Computed values

When RhIr₂Pt₂ in C2/m, #12 is calculated with r²SCAN, the optical reflectivity R at 450 nm is 76 %, the optical reflectivity R at 550 nm is 77 %, the optical reflectivity R at 633 nm is 78 % and the optical reflectivity R at 650 nm is 78 %.
Measurements on TiRhAs (Pnma) find a volume of 14.88 Å³/atom (diffraction). When TiRhAs in P6̄2m, #189 is calculated with r²SCAN, the cell volume per atom is 15.0 A^3/atom.
We ran r²SCAN on LaYPd₃ in Cmcm, #63 and found that its lanthanum 5d density of states at the Fermi energy per eV per lanthanum atom is 0.75, its lanthanum 4f density of states at the Fermi energy per eV per lanthanum atom is 0.069, its yttrium 4d density of states at the Fermi energy per eV per yttrium atom is 0.63 and its palladium 4d density of states at the Fermi energy per eV per palladium atom is 0.18.
When Ta5NbPt2 in P-4m2 is calculated with r²SCAN, the plasma frequency is 2.93 eV, the root-mean-square Fermi velocity is 2.34 ×10⁵ m/s, the λ × ρ_0 is 15.3 ×10⁻¹⁶ Ω m², the plasma frequency along the direction where it is lowest is 2.87 eV, the plasma frequency along the direction where it is highest is 3.04 eV and the product of resistivity and electron mean free path along the most favourable axis is 14.6 ×10⁻¹⁶ Ω m².